First-principles data

We ran r²SCAN on KRhSSe (space group R3m) and found that its formation energy is -0.89 eV per atom.

We ran r2SCANh on HgMg2S4Zn (space group #111) and found that its calculated Eg is 2.77 eV.

When B4HfSc (space group #191) is calculated with HSE, the lowest Γ-point phonon frequency excluding acoustic modes (imaginary reported as negative) is 225.5 cm^-1.

We ran PET-OMAD-S (machine-learned potential) on CaIrPd (space group #74) (remark: without LO-TO splitting) and found that its highest-frequency Γ mode without LO–TO splitting is 252 cm^-1.

We ran r2SCAN+rVV10 on Co2Ni8PdPt (space group #12) (remark: doubtful: the cells may be in different spin or electronic states, so their differences needn't come from the stated change) and found that its energy of mixing ΔE_mix (reference states: CoPdNi4 and CoPtNi4, both in space group Cmmm) is -1.077 meV atom⁻¹.

We ran GGA-PBEsol on AgNb2 (space group #139) and found that its product of resistivity and electron mean free path along the c direction is 13.88 10⁻¹⁶ Ω m².

We ran SevenNet-0 (machine-learned potential) on GeSn2 (space group P3m1) and found that its volume is 32.4 Å3/atom.

When Ag2I4InTl (space group #10) is calculated with GAM (remark: doubtful), the electron effective mass m* is 0.41 m_0.

We ran HSE on YCuOSe (space group P4/nmm) and found that its calculated Eg is 2.43 eV. In experiments on YCuOSe (P4/nmm), the band gap is 2.58 eV (tetragonal layered LaCuOS-type, powder, diffuse reflectance).

We ran PET-OMAD-S (machine-learned potential) on Ni2PtTe6 (space group #148) and found that its polycrystalline transverse sound velocity is 1.489 km s⁻¹ and its θD^el is 176.0 K.

When GaAlN2 (space group Pmn21) is calculated with r²SCAN, the volume is 10.9 Å3/atom.

We ran r²SCAN on Cd2Ir (space group #225) and found that its room-temperature resistivity is 6.2 uOhm cm.

When Heusler Pd2SnY (pressurized to 10 GPa) is calculated with HSE, the D(E) averaged from about 0.2 eV below to about 0.2 eV above EF is 0.392 states/eV per atom and the mean Fermi speed is 6.236 10⁵ m/s.

When CuIn2 (space group #123) is calculated with HSE, the lowest Γ-point phonon frequency excluding acoustic modes (imaginary reported as negative) is 64.19 cm^-1.

We ran DFT-LDA on Al2YZn2 (space group #139) and found that its volume is 17.2 Å3/atom.

When Ge2NbTiY2 (space group #115) is calculated with HISS, the calculated Eg is 0.00 eV.

When FeCoSi2 (space group P4/mmm) is calculated with r²SCAN, the formation energy is -0.30 eV per atom.

We ran HSE06+D3(BJ) on SnTe2 (tin ditelluride) (space group #166) and found that its lowest Γ-point phonon frequency excluding acoustic modes (imaginary reported as negative) is 72.59 cm^-1.

We ran DFT-LDA on TlF (thallium monofluoride) (space group #129) (pressurized to 0.5 GPa) (remark: without LO-TO splitting) and found that its highest-frequency Γ mode without LO–TO splitting is 238 cm^-1.

We ran rVV10 on HfZrSe3Te (space group P3m1) (-1.5% uniaxial strain along [1-100]) and found that its volume is 27.0 Å3/atom.

We ran r2SCAN0 on Ba2AsI (space group R3m) and found that its calculated Eg is 2.87 eV.

We ran GGA-PBEsol on Cu2KRbSe2 (space group #164) and found that its lowest Γ-point phonon frequency excluding acoustic modes (imaginary reported as negative) is 48.56 cm^-1, its isotropic average of the lattice thermal conductivity tensor at room temperature is 2.565 W/(m·K), its basal-plane (⊥ c) lattice thermal conductivity at room temperature is 3.259 W/(m·K), its c-axis phonon thermal conductivity κph at room temperature is 1.177 W/(m·K) and its average κL at room temperature (isotopically pure) is 2.595 W/(m·K).

When Co2Pd3Pt3 (space group #69) is calculated with r²SCAN, the magnetic moment is 0.82 Bohr magnetons per atom.

We ran GGA-PBEsol on CuGaS2 (copper thiogallate) (space group #194) (remark: without LO-TO splitting) and found that its highest-frequency Γ mode without LO–TO splitting is 460 cm^-1. As measured, CuGaS2 (chalcopyrite, I-42d) has a highest zone-centre phonon of 372 cm⁻¹ (Raman spectroscopy).